Simulation summary

Calculations on Na2SnSiS4 [Pmn2_1] with r²SCAN+rVV10 yield a theoretical band gap of 2.37 eV.

With r²SCAN+rVV10, we obtain for K2AcBiTe4 [P2/m] a theoretical band gap of 1.71 eV.

With HSE, we obtain for Y4SnTe2S [Imma] a theoretical band gap of 0.00 eV.

With GW (G0W0@r²SCAN), we obtain for Pr2O2Te [I4/mmm] (remark: 4f levels left out) a theoretical band gap of 3.07 eV. Measurements on it find a band gap of 2.6 eV (powder, diffuse reflectance).

With r²SCAN, we obtain for Ta3V2W [Cmmm] a theoretical band gap of 0.00 eV.

Calculations on BaPtV2O8 [P-3] with HSE yield a theoretical band gap of 3.62 eV.

With r²SCAN, we obtain for Ti3AgC [Cmcm] a theoretical band gap of 0.00 eV.

With HSE, we obtain for ScZrTaO6 [P4_2nm] a theoretical band gap of 4.93 eV.

With HSE, we obtain for NaGaSiS4 [Cmcm] a theoretical band gap of 2.97 eV.

Calculations on AgNi4Se8 [F-43m] with r²SCAN yield a theoretical band gap of 0.00 eV.

With HSE, we obtain for La4NiBr5 [Immm] a theoretical band gap of 0.00 eV.

With r²SCAN, we obtain for Hf6RuAs2 [P-62m] a theoretical band gap of 0.00 eV.

With r²SCAN, we obtain for CaAuSn [Imm2] a theoretical band gap of 0.00 eV.

With HSE, we obtain for CsAuSiS3 [C2/m] a theoretical band gap of 2.85 eV.

With HSE, we obtain for ordered Au3In0.75Al0.25 [P4/mmm] a theoretical band gap of 0.00 eV.

Calculations on Nb2PdAu [P4/mmm] with r²SCAN yield a theoretical band gap of 0.00 eV.